Calculations on Pb3ZnTe4 [C2/m] with optB86b-vdW (remark: doubtful: it includes the strain energy of another functional's geometry) yield a formation energy of -0.3 eV atom⁻¹.

Measurements on Na2CdPb (F-43m) find a volume of 25.22 Å³/atom (diffraction). With r2SCAN+rVV10, we obtain for Na2CdPb [F-43m] an average volume per atom of 25 Å³ per atom.

With DFT-PBEsol, we obtain for In2Ga3P4Sb [R3m] (+1.6% biaxial strain in the (0001) plane) an energy difference ΔE with respect to the unstrained lattice of 5.346 meV atom⁻¹ and a half-trace of the in-plane stress tensor (compression negative) of 2.190 GPa.

Calculations on Ni2GaAl [P4/mmm] with DFT-r2SCAN yield a density of 7.530 g cm⁻³, an average nearest-neighbor distance of 2.482 angstrom, a unit cell dimension a of 2.867 angstrom, a unit-cell edge length c of 5.745 angstrom and an average nearest-neighbor distance at the 8-coordinate Ni site of 2.484 angstrom.